Calculated properties

Task: estimate the DFT-PBEsol result for TaRu5Si4 [P4/mmm].
Answer: mean density of states in a window of roughly ±0.2 eV centred on EF 0.365 states/eV per atom

In experiments on Te (hexagonal, P3121), the band gap is 0.33 eV.
Q: What does r²SCAN+D3(BJ) give for Te [P3221, No. 154]?
A: The calculated lowest direct band-gap energy E_dir is 0.901 eV.

Task: estimate the optB88-vdW result for 4H-Ag (ε_biax = -1% in the (0001) plane).
Answer: wavenumber of the lowest-lying optical phonon at the Brillouin zone centre (negative if imaginary) 36.71 cm⁻¹

In the lab, unstrained MoTe2 (2H, P63/mmc) shows a band gap of 0.86 eV (300 K, near-infrared transmission in diamond anvil cell).
Task: estimate the PBEsol+DMFT result for α-MoTe2 (-3% biaxial strain in (0001), no Poisson relaxation).
Answer: calculated Eg 0.68 eV

Q: What does DFT-r2SCAN give for SnPb4S4Se [R-3m, No. 166] (ε_biax = +2% in the (0001) plane) (remark: without LO-TO splitting)?
A: The highest Γ-point phonon frequency is 225 cm⁻¹.

Q: What does r²SCAN+D3(BJ) give for Al2Ga2As3Sb [Cmm2, No. 35] (+2% strain applied along the [010] axis)?
A: The calculated lowest direct band-gap energy E_dir is 0.751 eV.

Q: What does DFT-PBEsol give for GaMg2AuO4 [I-42m, No. 121] (at the lattice parameters of AgMg2GaO4)?
A: The mean density of states in a window of roughly ±0.2 eV centred on EF is 0.155 states/eV per atom.

Q: What does DFT (LDA) give for NaSe2F2 [C2/m, No. 12]?
A: The wavenumber of the lowest-lying optical phonon at the Brillouin zone centre (negative if imaginary) is 50.46 cm⁻¹.

Q: What does rMS-RPBEl give for KSr2AsO [P4/mmm]?
A: The V/N is 26.4 A^3/atom.

Q: What does HISS give for ThSrF6 [Fm-3m, No. 225]?
A: The electron band mass is 0.67 m0.

Q: What does DFT-HSE06 give for BiIn6Ca3Sb2 [C2/m, No. 12]?
A: The V/N is 27.6 A^3/atom.

Q: What does PET-OMat-S (machine-learned potential) give for NbMg2O3 [C2/m, No. 12]?
A: The highest phonon frequency at q = 0 for the cell used in the calculation is 527.8 cm⁻¹.

Q: What does EAM (force field) give for Cu2AgPd3 [P-3m1, No. 164] (under +2.4% shear between [11-20] and [0001])?
A: The energy difference ΔE with respect to the unstrained lattice is 0.910 meV atom⁻¹ and the shearing stress (τ) is 0.848 GPa.

Task: estimate the r²SCAN+rVV10 result for Sn4SeS3 [Cm].
Answer: V/N 25.0 A^3/atom

Task: estimate the DFT-PBEsol result for Zn3Hg2S2Te3 [R3m, No. 160].
Answer: heat of formation -0.33 eV atom⁻¹

Q: What does DFT-HSE06 give for Hg2SnGeP4 [I-4]?
A: The heat of formation is -0.03 eV atom⁻¹.

Q: What does DFT-PBEsol give for LaAsS2 [Cm] (remark: doubtful)?
A: The ⟨ε∞⟩ is 7.819 and the directionally averaged long-wavelength refractive index is 2.796.

Task: estimate the DFT-PBEsol result for TiRu2NiAl2 [Cmmm] (on the lattice of TiRu2RhAl2).
Answer: wavenumber of the lowest-lying optical phonon at the Brillouin zone centre (negative if imaginary) 146.9 cm⁻¹

As measured, TiS2 (C6 (CdI2 type), P-3m1) has an optical gap of 0.7 eV (298 K, near-stoichiometric, slightly Ti-rich).
Q: What does GFN1-xTB (tight binding) give for cubic TiS2 [Fd-3m, No. 227]?
A: The calculated Eg is 0.27 eV.

Q: What does DFT (LDA) give for BiNa2H [I4mm, No. 107]?
A: The heat of formation is -0.21 eV atom⁻¹.

Task: estimate the DFT-r2SCAN result for Pb3SrO4 [Cmmm] (remark: doubtful: the gap is so narrow that the bands may be inverted).
Answer: electron band mass 0.10 m0

Task: estimate the r²SCAN+D3(BJ) result for GaIn3Se4 [R3m, No. 160] (ε_biax = -1.5% in the (0001) plane).
Answer: lattice parameter along the a axis 3.892 Å, lattice constant c 50.68 Å, theoretical density 5.470 g/cm3, ⟨dNN⟩ 2.586 Å, min. Ga–1NN distance 2.502 Å and maximum distance from Ga to its first-shell neighbors 2.613 Å

Measurements on unstrained BaSi2 (P6/mmm) find a volume of 26.87 Å³/atom (diffraction).
Q: What does AM05 give for BaSi2 [P6/mmm] (+0.5% uniaxial strain along [11-20])?
A: The V/N is 24.3 A^3/atom.

Q: What does HISS give for Ga5PAs3Sb [R3m, No. 160]?
A: The V/N is 23.0 A^3/atom.

Q: What does PET-OMAD-S (machine-learned potential) give for InKCl3 [R3, No. 146] (ε_biax = -1% in the (0001) plane)?
A: The V/N is 30.7 A^3/atom.

Q: What does r²SCANh give for Zn2Cd2MgO5 [R3m, No. 160]?
A: The V/N is 13.4 A^3/atom.

Task: estimate the DFT-PBEsol result for Sc3Cu3SiSe8 [P-4, No. 81].
Answer: arithmetic mean of the Voigt and Reuss shear moduli 5.05 GPa, Young's modulus (Voigt–Reuss–Hill average) 14.65 GPa, stiffness matrix element C11 62.85 GPa, stiffness matrix element C12 37.70 GPa and stiffness matrix element C13 49.77 GPa

Task: estimate the DFT (LDA) result for Al2B3N5 [Imm2].
Answer: calculated lowest direct band-gap energy E_dir 3.168 eV

Q: What does r²SCAN+D3(BJ) give for In3BiSe6 [Pm, No. 6] (at the lattice parameters of BiSb3Se6)?
A: The ⟨dNN⟩ is 2.691 Å and the average In-site bond length (6 nearest neighbors) is 2.866 Å.

Q: What does MACE-MPA-0 (machine-learned potential) give for GaPtPdTi [F-43m, No. 216]?
A: The wavenumber of the lowest-lying optical phonon at the Brillouin zone centre (negative if imaginary) is 76.30 cm⁻¹.

Q: What does DFT-HSE06 give for Cu4RhNb [F-43m, No. 216] (remark: doubtful: the average over energy may be far from the value at the Fermi level itself, and can even change the other way)?
A: The mean density of states in a window of roughly ±0.2 eV centred on EF is 0.135 states/eV per atom.

Q: What does PET-OMAD-S (machine-learned potential) give for Ga2AlP2N [I-4m2]?
A: The V/N is 16.9 A^3/atom.